DFT results

HgAsP [R3m] was studied in r2SCAN and r2SCAN+rVV10, where its refractive indices for light polarised (across c) equals 3.790 and its refractive indices for light polarised (along c) equals 3.225.

Within r2SCAN, orthorhombic UNa2TeO7 [Ama2] is found to have a refractive indices for light polarised (along a) of 1.958, a refractive indices for light polarised (along b) of 1.975 and a refractive indices for light polarised (along c) of 1.861.

orthorhombic Ga2Te2S [Imm2] was studied in r2SCAN and r2SCAN+rVV10, where its refractive indices for light polarised (along a) equals 2.888, its refractive indices for light polarised (along b) equals 2.876 and its refractive indices for light polarised (along c) equals 2.690.

orthorhombic HgMgSe2 [Pmn21] was studied in r2SCAN and r2SCAN+rVV10, where its refractive indices for light polarised (along a) equals 2.674, its refractive indices for light polarised (along b) equals 2.558 and its refractive indices for light polarised (along c) equals 2.545.

Within r2SCAN, KCu2NbS4 [Ama2] is found to have a refractive indices for light polarised (along a) of 2.189, a refractive indices for light polarised (along b) of 2.115 and a refractive indices for light polarised (along c) of 2.400.

Within r2SCAN, GaAlP2S8 [P222] is found to have a refractive indices for light polarised (along a) of 1.986, a refractive indices for light polarised (along b) of 2.074 and a refractive indices for light polarised (along c) of 1.915.

hexagonal NaPO3NH3 [P63] was studied in r2SCAN, where its refractive indices for light polarised (across c) equals 1.564 and its refractive indices for light polarised (along c) equals 1.530.

Within r2SCAN, Pb5Zr2Ti3O15 [Pmm2] is found to have a refractive indices for light polarised (along a) of 2.427, a refractive indices for light polarised (along b) of 2.438 and a refractive indices for light polarised (along c) of 2.366. Experiment gives PbZr0.4Ti0.6O3 (alloy, P4mm) a refractive index of 2.5 (film, at 800 nm, ellipsometry).